Simulation summary

compound	space group	system	method	result	experiment
orthorhombic Zr3InB4	Pmmm	-	LDA	density of states within about 0.2 eV of the Fermi level 0.333 states/eV per atom	-
TaAu	Cmcm	on the lattice of TaPt	LDA	density of states within about 0.2 eV of the Fermi level 0.809 states/eV per atom; mean Fermi velocity 3.954 10⁵ m/s	-
orthorhombic CaLiAuAl	Cmc21	-	r²SCAN	density of states within about 0.2 eV of the Fermi level 0.422 states/eV per atom	-
orthorhombic SrAl	Cmcm	-	AM05	density of states within about 0.2 eV of the Fermi level 0.921 states/eV per atom; mean Fermi velocity 3.137 10⁵ m/s	-
tetragonal Zr2CuGe	P4/mmm	cell parameters taken from Ti2CuGe	HSEsol	density of states within about 0.2 eV of the Fermi level 0.436 states/eV per atom	-
cubic Nd3BaN	Pm-3m	-	r²SCAN	density of states within about 0.2 eV of the Fermi level 1.613 states/eV per atom; spin polarisation near the Fermi level 51.55 %; largest spin moment on one atom 3.111 μB	-
hexagonal ordered ZrSb0.5P0.5	P63/mmc	-	HSE06	density of states within about 0.2 eV of the Fermi level 0.189 states/eV per atom	-
FePt2Ni	P4/mmm	-2.25% uniaxial strain along [001]	rev-vdW-DF2	density of states within about 0.2 eV of the Fermi level 0.943 states/eV per atom; mean Fermi velocity 3.068 10⁵ m/s; spin polarisation near the Fermi level -56.92 %; largest spin moment on one atom 3.085 μB; energy relative to the unstrained cell 3.671 meV/atom; uniaxial stress, positive in tension -3.699 GPa	-
orthorhombic HfSc3Ir2	Fmm2	cell parameters taken from HfSc3Co2	HSEsol	density of states within about 0.2 eV of the Fermi level 0.602 states/eV per atom	-
CrMoPd8	P4/m	on the lattice of CrMoNi8	BEEF-vdW	density of states within about 0.2 eV of the Fermi level 0.719 states/eV per atom	-
CaLaInSn	F-43m	-	LDA (VWN)	density of states within about 0.2 eV of the Fermi level 0.660 states/eV per atom; mean Fermi velocity 5.844 10⁵ m/s	-
CaPdAl6	P4/mmm	-0.8% biaxial strain in the (001) plane	LAK	density of states within about 0.2 eV of the Fermi level 0.267 states/eV per atom	-
orthorhombic LaIrCu	Imma	-	LDA	density of states within about 0.2 eV of the Fermi level 0.476 states/eV per atom	-
hexagonal ZrAuIn	P63/mmc	-	HSE06	density of states within about 0.2 eV of the Fermi level 0.249 states/eV per atom	-
tetragonal Zr2CuH2	I4/mmm	cell parameters taken from Zr2PdH2	vdW-DF2	density of states within about 0.2 eV of the Fermi level 0.784 states/eV per atom	-
CaCdSe2	P4/mmm	on the lattice of CaMgSe2	rev-vdW-DF2	density of states within about 0.2 eV of the Fermi level 0.151 states/eV per atom; mean Fermi velocity 3.369 10⁵ m/s	-
tetragonal Mn2OsAl3	P4/mmm	-	PBEsol+SOC	density of states within about 0.2 eV of the Fermi level 0.839 states/eV per atom; largest spin moment on one atom 2.040 μB; largest orbital moment on one atom, in size 0.040 μB	-
TiPd5Si4	P4/mmm	-	PBEsol	density of states within about 0.2 eV of the Fermi level 0.560 states/eV per atom; spin polarisation near the Fermi level 3.32 %; largest spin moment on one atom 0.560 μB	-
δ′-dititanium nitride	I41/amd	-	HSE12s	density of states within about 0.2 eV of the Fermi level 0.287 states/eV per atom	-
cubic calcium ferrate(IV)	Pm-3m	cell parameters taken from SrFeO3	rSCAN	density of states within about 0.2 eV of the Fermi level 0.163 states/eV per atom; spin polarisation near the Fermi level 16.67 %; largest spin moment on one atom 3.370 μB	CaFeO3 (Pnma): ordered moment 3.5 μB (for Fe, the larger of two Fe moments, in a spiral model, at 15 K, by neutron diffraction, on a powder)
trigonal ZnNiSb2	P-3m1	-	vdW-DF-C09	density of states within about 0.2 eV of the Fermi level 0.402 states/eV per atom; mean Fermi velocity 6.129 10⁵ m/s	-
WPtCuZn	F-43m	-	PBEsol	density of states within about 0.2 eV of the Fermi level 0.815 states/eV per atom; mean Fermi velocity 3.237 10⁵ m/s; Drude plasma energy (mean over directions) 4.530 eV; resistivity times mean free path, ρλ (mean over directions) 9.499 10⁻¹⁶ Ω m²	-
tetragonal Mg2Zr2Au2AgZn	P-4m2	-	mBEEF	density of states within about 0.2 eV of the Fermi level 0.273 states/eV per atom	-
orthorhombic Hf2NbAlC4	Pmmm	cell parameters taken from Hf2ZrAlC4	r²SCAN+SOC	density of states within about 0.2 eV of the Fermi level 0.128 states/eV per atom	-